PtSTe in #156 was studied in PBE+D3(BJ) (remark: doubtful), where its ⟨vF⟩ equals 4.593 10⁵ m/s, its ωp (basal plane) equals 3.288 eV and its basal-plane ρλ equals 26.94 10⁻¹⁶ Ω m².
Within HSE06@PBE, cubic perovskite rubidium trifluorozincate in #221 (+2% biaxial strain in the (110) plane, other dimensions held) is found to have a computed band gap Eg of 6.13 eV.
lanthanum scandium nitride (LaSc2N3) in #164 was studied in DFT-r2SCAN, where its compression modulus equals 170 GPa.
Within DFT-PBE, magnesium zinc tin oxide (MgZn3SnO6) in #160 (-0.5% uniaxial strain along [1-100]) is found to have a lattice constant a of 3.373 Å, a c-axis length of 41.06 Å, a ρ_calc of 5.340 g cm⁻³, a nearest-neighbor distance averaged over all atoms of 2.021 Å, a minimum first-shell distance around Zn of 2.007 Å and a maximum first-shell Zn–neighbour separation r_max of 2.296 Å.
Within DFT-r2SCAN, sodium silver oxide (NaAg7O4) in #166 (on the lattice of CuAg7O4) is found to have an effective mass of electrons of 0.86 m₀.
Within DFT-PBEsol, Co2GeSi in #11 is found to have a DOS within ~0.2 eV of EF of 0.618 states/eV per atom, a spin polarization near the Fermi level of -14.65 % and a largest on-site spin moment of 0.272 μ_B.
Within DFT-PBE, Fe4In3C2 in P4/mmm is found to have a lattice constant a of 9.241 Å and a c-axis length of 2.864 Å.
yttrium orthoniobate in #125 was studied in DFT-PBEsol, where its ρ_calc equals 5.711 g cm⁻³, its nearest-neighbor distance averaged over all atoms equals 1.960 Å, its lattice constant a equals 5.315 Å, its c-axis length equals 5.060 Å and its d_min(Nb–any atom) equals 1.885 Å. Experimentally, YNbO4 (β-fergusonite, C2/c) has a density of 5.57 g/cm³ (calculated from cell).
C2SiTi in #186 was studied in DFT-PBEsol, where its E_f equals -0.10 eV per atom.
Within GLLB-SC, ZrS2 in P42/nmc is found to have a computed minimum direct energy gap of 1.910 eV.
Within PET-OMAD-S (machine-learned potential), intermetallic MnWCoNi in #69 (+1.5% biaxial strain in the (001) plane) is found to have an E_strain of 8.624 meV per atom and an average in-plane stress (σxx + σyy)/2 (tensile > 0) of 7.791 GPa.
Within SevenNet-0 (machine-learned potential), indium aluminum oxide (InAlO3) in #160 is found to have a modulus of rigidity (Hill average) of 76.85 GPa, a Hill-averaged Young's modulus of 201.6 GPa, a single-crystal elastic constant C11 of 272.1 GPa, a single-crystal elastic constant C12 of 144.2 GPa, a single-crystal elastic constant C13 of 122.7 GPa and a single-crystal elastic constant C33 of 283.9 GPa.
lutetium nickel borocarbide in #139 was studied in WC (remark: doubtful: it includes the strain energy of another functional's geometry), where its E_f equals -0.54 eV per atom.
indium orthophosphate in #152 was studied in DFT-PBEsol, where its modulus of rigidity (Hill average) equals 10.25 GPa, its Hill-averaged Young's modulus equals 26.03 GPa, its single-crystal elastic constant C11 equals 26.82 GPa, its single-crystal elastic constant C12 equals 12.79 GPa and its single-crystal elastic constant C13 equals 8.72 GPa.
intermetallic Fe2Co3Ni3 in #47 (+4.5% biaxial strain in the (001) plane) was studied in CHGNet 0.3.0 (machine-learned potential), where its E_strain equals 9.531 meV per atom and its average in-plane stress (σxx + σyy)/2 (tensile > 0) equals 3.112 GPa.
intermetallic LiNiGa in #189 (on the lattice of TiNiGa) was studied in DFT (LDA), where its nearest-neighbor distance averaged over all atoms equals 2.456 Å and its ⟨dNN⟩ (Li site, 13-fold coordination) equals 2.726 Å.
Within DFT-PBEsol, iron bismuth bromide (FeBiBr) in #31 (on the lattice of FeBiI) is found to have a DOS within ~0.2 eV of EF of 0.946 states/eV per atom, a spin polarization near the Fermi level of -54.33 % and a largest on-site spin moment of 2.291 μ_B.
CaCu5-type Cu5La was studied in DFT-PBEsol, where its E_f equals -0.14 eV per atom. Experiment gives it a formation enthalpy of -75.7 kJ/mol (298 K).
In2S2Te in #139 was studied in WC, where its DOS within ~0.2 eV of EF equals 0.845 states/eV per atom.
Within PET-OMat-S (machine-learned potential), C2SiTa in #115 is found to have an E_f of 0.15 eV per atom.
Within DFT-PBE, GaAlBAs3 in P3m1 is found to have an E_f of -0.08 eV per atom.
γ-Ba4O9Ta2 in #176 (-2.4% biaxial strain in the (0001) plane) was studied in DFT-r2SCAN, where its V/N equals 17.3 Å³ per atom. Measurements on unstrained Ba4O9Ta2 (P63/m) find a volume of 17.83 Å³/atom (diffraction).
cobalt nickel silicide (Co2Ni3Si10) in #12 (-1% biaxial strain in the (001) plane) was studied in DFT-PBE, where its V/N equals 12.9 Å³ per atom.
Within DFT (LDA), B2 AgMg in #221 (remark: doubtful) is found to have a ⟨vF⟩ of 12.64 10⁵ m/s.